Computed values

Rb2TlCl5 (I4mm), at the lattice parameters of Cs2TlCl5; TM; median of the energy distribution of optical transitions 8.286 eV
Rh7Ag (Fm-3m); DFT-r2SCAN; bulk modulus K 251 GPa
MnCo6Ga6 (Immm); DFT-r2SCAN; magnetic moment 1.00 μB per atom
MgGeS2 (P4/mmm); LAK; V/N 19.3 Å^3/atom
Na3Ag3As2 (R-3m), +1.2% strain applied along the [1-100] axis; DFT-HSE06; calculated E_g 0.86 eV
Ag4La3SbO4S4 (I4mm); SevenNet-0 (machine-learned potential); min. optical phonon freq. at Γ (imag. as negative) -47.60 cm^-1
YIn2Ga2N5 (Immm); DFT-PBEsol; V/N 11.7 Å^3/atom
Mo3Ru4Co (Cmm2); OFR2; electronic DOS in a window of about ±0.2 eV centered on the Fermi energy 0.924 states/eV per atom
Ba6Mo3O14 (P3); SevenNet-l3i5 (machine-learned potential); V/N 19.1 Å^3/atom
LaGa3 (I4/mmm); DFT-PBEsol; formation energy -0.49 eV/atom
Ti2CoAl2 (R3m); DFT-PBEsol; magnetic moment 0.07 μB per atom
MnZn (P4/mmm); MACE-MPA-0 (machine-learned potential); second-order elastic constant C44 103.9 GPa; Poisson's ratio (Voigt–Reuss–Hill average) 0.269; longitudinal wave speed c_L in a polycrystal 4.932 km s⁻¹; speed of sound (shear waves, polycrystal) 2.772 km s⁻¹; θ_D from elastic constants 385.1 K
L21 TiCu2Al; DFT (LDA); V/N 12.8 Å^3/atom [experimental value: volume 13.66 Å³/atom (diffraction)]
AgP3O8 (C2/m); DFT-r2SCAN; cell length a 7.587 Å; lattice parameter b 4.847 Å; lattice parameter c 7.715 Å; density ρ 3.854 g/cm3; mean nearest-neighbour distance 1.590 Å; cell angle beta (conventional cell) 93.09 °
Pb3HgSe4 (P1); DFT-r2SCAN; formation energy -0.54 eV/atom
B2AsP (P-4m2); DFT-HSE06; calculated E_g (direct) 1.580 eV; G_VRH 156.1 GPa; VRH Young's modulus 352.8 GPa; second-order elastic constant C11 380.8 GPa; second-order elastic constant C12 21.27 GPa; second-order elastic constant C13 73.89 GPa
C16H15 (P-1), at 1 gigapascals; HSE06+D3(BJ) (remark: doubtful: the cell isn't fully relaxed); calculated E_g (direct) 1.638 eV
SrLaO4 (Cm); DFT-r2SCAN; cell length a 6.995 Å; lattice parameter b 4.094 Å; lattice parameter c 6.812 Å; density ρ 4.982 g/cm3; mean nearest-neighbour distance 2.019 Å
Co3Pt2Si5 (P4/mmm); DFT-HSE06 (remark: without LO-TO splitting); maximum zone-center phonon frequency (no LO-TO splitting) 442 cm^-1
C8H4As2 (P21/c); rVV10; electron effective mass m* 1.24 m_0
Sr2LaInTe4 (P2/m); DFT-HSE06; calculated E_g 0.48 eV
Hg2Cd3Se4Te (Imm2); DFT-HSE06; calculated E_g 0.58 eV
Pb2HfNbSe6 (P4/mmm); SOGGA; reflectance at 589 nm 47.27 %; refractive index at 589 nm 2.923; extinction coefficient at 589 nm 2.604; refractive index at 193 nm 1.335; extinction coefficient at 193 nm 1.584
C8H6N2O2Te4 (P-1), -1.5% biaxial strain in the (010) plane; rVV10; calculated E_g 0.00 eV
TlICl6 (R-3m); WC (remark: doubtful); harmonic mean of the directional hole effective masses 1.615 m_0
CH8N4O4Te (P-1), (100)-plane biaxial strain: +2%; r2SCAN+rVV10; harmonic mean of the directional hole effective masses 2.603 m_0; E_strain 0.332 meV per atom; average in-plane stress (tensile positive) 0.204 GPa
Li2BeSnSe4 (I-4); DFT-HSE06; cell length a 5.843 Å; lattice parameter c 10.74 Å; density ρ 4.144 g/cm3; mean nearest-neighbour distance 2.356 Å; shortest Sn–X distance (X in the first shell) 2.539 Å; maximum first-shell Sn–neighbour separation r_max 2.539 Å
Nb3Te2 (I4/mmm), +1.5% [110] uniaxial strain, lateral dimensions fixed; r2SCAN+D3(BJ); mean nearest-neighbour distance 2.873 Å; shortest Nb–X distance (X in the first shell) 2.869 Å; maximum first-shell Nb–neighbour separation r_max 3.015 Å
Mg3Ga2O6 (R3m); DFT-HSE06; electron effective mass m* 0.31 m_0
SbGaO3 (Pnma); vdW-DF-cx; electron effective mass m* 1.16 m_0
TaNbCo6 (Pmm2); DFT-PBEsol; V/N 11.7 Å^3/atom
Ru2PdNiSiGe3 (P1), P1 order with 50% unlike pairs; DFT-PBEsol; formation energy -0.42 eV/atom